First-principles data

r²SCAN predicts that MgCr$_4$Se$_8$ [F$\bar{4}$3m] has a V/N of 22.0 Å³/atom. r2SCAN+rVV10 predicts that K$_2$CdGeS$_4$ [I$\bar{4}$2m] has a V/N of 23.9 Å³/atom. r²SCAN gives KPt$_4$Ge$_2$ [P4$_2$/mnm] a V/N of 17.6 Å³/atom. r²SCAN predicts that Pr2PdO4 [I4/mmm] has a V/N of 14.5 Å³/atom. r²SCAN gives LaZnGa [P6$_3$/mmc] a V/N of 23.4 Å³/atom. r²SCAN gives Fe$_2$Co$_4$GaSi [P4/mmm] a V/N of 11.1 Å³/atom. r²SCAN predicts that inverse trirutile Cr$_2$WO$_6$ [P4$_2$/mnm] has a V/N of 10.3 Å³/atom. Experiment gives it a volume of 10.28 Å³/atom (diffraction). HSE06 predicts that Ag$_2$HgSiSeS$_3$ [Cm] has a V/N of 23.4 Å³/atom. rev-vdW-DF2 gives Nd$_2$Cu$_2$Hg [Cmmm] a V/N of 22.5 Å³/atom. PBEsol predicts that Zr$_4$CuO$_2$ [Cmcm] has a V/N of 14.8 Å³/atom. r²SCAN predicts that GaAl4Sb5 [Imm2] has a V/N of 29.3 Å³/atom. r²SCAN predicts that Y$_3$IrGa$_3$ [C2/m] has a V/N of 21.9 Å³/atom. HSE06 gives CaBi$_4$O$_9$ [Cmc2$_1$] a V/N of 14.5 Å³/atom. r2SCAN+rVV10 predicts that BiScIn2S6 [P21/m] (no spin) has a V/N of 21.8 Å³/atom. r2SCAN+U gives wolframite-type MnMoO4 [P2/c] a V/N of 11.4 Å³/atom. As measured, MnMoO4 (C2/m) has a volume of 14.23 Å³/atom (diffraction). vdW-DF3-opt2 gives Ba$_4$O$_3$ [R$\bar{3}$m] a V/N of 25.6 Å³/atom. r²SCAN gives SrV$_2$O$_5$ [Pmmn] a V/N of 13.3 Å³/atom. r²SCAN gives La$_5$Si$_2$Te$_2$ [Cmce] a V/N of 30.3 Å³/atom. r²SCAN gives Cu$_2$ZnSnTe$_3$Se [P1] a V/N of 27.2 Å³/atom. r²SCAN predicts that Pt4Ag [R-3m] has a V/N of 15.6 Å³/atom. r²SCAN gives Sr2NiSi [R3m] a V/N of 30.6 Å³/atom. r²SCAN gives IrAl$_3$ [P6$_3$/mmc] a V/N of 15.3 Å³/atom. r2SCAN+rVV10 gives CsSbO$_3$ [Fd$\bar{3}$m] a V/N of 15.8 Å³/atom. HSE06 predicts that LiYSiO$_4$ [P2$_1$/c] has a V/N of 11.8 Å³/atom. r2SCAN+rVV10 gives TlBSe3 [Cc] a V/N of 24.0 Å³/atom. As measured, it has a volume of 24.00 Å³/atom (diffraction). r²SCAN gives Zr$_5$C$_4$ [R$\bar{3}$m] a V/N of 14.6 Å³/atom. r²SCAN predicts that MgCdSi2As4 [I-4] has a V/N of 23.6 Å³/atom. r2SCAN+rVV10 gives CeZr2GeO8 [I-42m] a V/N of 11.7 Å³/atom. r²SCAN gives Ca$_2$Rh$_3$P [R$\bar{3}$m] a V/N of 16.7 Å³/atom. r2SCAN+rVV10 gives ordered Mg$_{0.5}$Hg$_{0.5}$SiP$_2$ [I$\bar{4}$] a V/N of 20.8 Å³/atom. rev-vdW-DF2 gives Ba3InN [C2/m] a V/N of 34.9 Å³/atom. r²SCAN gives Li3TbP2 [P-3m1] a V/N of 16.2 Å³/atom.